compound	space group	case	theory	result	lab value
Fe6AlGaSi4	P6/mmm	-	r2SCAN	density of states N(E) averaged over approximately E_F ± 0.4 eV 0.436 states/eV per atom; spin polarisation in the vicinity of the Fermi level -29.69 %; Voigt–Reuss–Hill shear modulus 102.2 GPa; aggregate Young's modulus Y (VRH) 249.8 GPa; second-order elastic constant C11 323.4 GPa; second-order elastic constant C12 86.79 GPa	-
PdAg3	Pmmn	-	HSE06	density of states N(E) averaged over approximately E_F ± 0.2 eV 0.203 states/eV per atom	-
Pt2Al	Pnma	-	PBEsol	ΔE_f -0.9 eV/atom	Pt2Al (Pmma): formation enthalpy = -264 kJ/mol (quoted from the de Boer 1988 and Pretorius 1991 compilations)
Sr3ScIn12	P4/mmm	neutral strontium-site vacancy (VSr) (site 2 of 2), 32 atoms per supercell	HISS	density of states N(E) averaged over approximately E_F ± 0.4 eV 0.432 states/eV per atom	-